Calculated properties

When WTiZnBa₃O₉ in P6₃mc is calculated with DFT (r2SCAN), the rms vibrational amplitude of barium along a single axis at T = 0 K is 0.037 Å, the rms vibrational amplitude of zinc along a single axis at T = 0 K is 0.042 Å, the rms vibrational amplitude of titanium along a single axis at T = 0 K is 0.039 Å, the rms vibrational amplitude of tungsten along a single axis at T = 0 K is 0.028 Å and the rms vibrational amplitude of oxygen along a single axis at T = 0 K is 0.060 Å.

When HfZrN in P3m1 is calculated with DFT (r2SCAN), the minimum hafnium–nitrogen bond distance d_min is 2.25 Å and the minimum zirconium–nitrogen bond distance d_min is 2.29 Å.

When the cesium gadolinium telluride CsGdTe₄ in P4/nbm (T/K = 300) is calculated with r²SCAN+rVV10, the frequency ω at which the normalized cumulative κ_L of 100 nm grains reaches 50% is 35 cm-1 and the frequency ω at which the normalized cumulative κ_L of 100 nm grains reaches 90% is 73 cm-1.

When ZnCdGe₂P₄ in I-4 (T/K = 600) is calculated with DFT (r2SCAN), the a-axis κ_ph within one 100 nm crystallite is 4.0 W/mK, the b-axis lattice thermal conductivity of a single 100 nm grain is 4.0 W/mK and the κ_L ∥ c (within one 100 nm grain) is 3.6 W/mK.

When corundum-type In2O3 in R-3c is calculated with DFT (r2SCAN) (remark: without LO-TO splitting), the highest optical phonon frequency at Γ is 611 cm-1. As measured, it has a highest zone-centre phonon of 590.3 cm⁻¹ (powder, room-temperature Raman scattering).

When electron carriers in potassium barium chromium oxide K₂BaCr₂O₈ in R-3m is calculated with HSE06 + SOC, the maximum PF/τ at room temperature is 14 ×10¹⁰ W/(m K² s), the maximum PF/τ at 600 K is 16 ×10¹⁰ W/(m K² s) and the maximum PF/τ at 900 K is 15 ×10¹⁰ W/(m K² s).

When the calcium bismuth hafnium oxide CaBi₂HfO₆ in R3 (T/K = 300) is calculated with DFT (r2SCAN), the a-axis κ_ph within one 100 nm crystallite is 1.6 W/mK, the b-axis lattice thermal conductivity of a single 100 nm grain is 1.6 W/mK and the κ_L ∥ c (within one 100 nm grain) is 1.5 W/mK.

When orthorhombic PdS2 in Pbca is calculated with HSE06 + SOC, the relaxation-time-normalized electrical conductivity of the undoped crystal parallel to the a axis at 600 K is 0.0015 ×10¹⁸ per Ω m s, the relaxation-time-normalized electrical conductivity of the undoped crystal parallel to the a axis at 900 K is 0.044 ×10¹⁸ per Ω m s, the σ_bb/τ at zero doping and T = 600 K is 0.0026 ×10¹⁸ per Ω m s, the σ_bb/τ at zero doping and T = 900 K is 0.073 ×10¹⁸ per Ω m s, the ratio of c-axis electrical conductivity to relaxation time at 600 K without doping is 0.0029 ×10¹⁸ per Ω m s and the ratio of c-axis electrical conductivity to relaxation time at 900 K without doping is 0.081 ×10¹⁸ per Ω m s.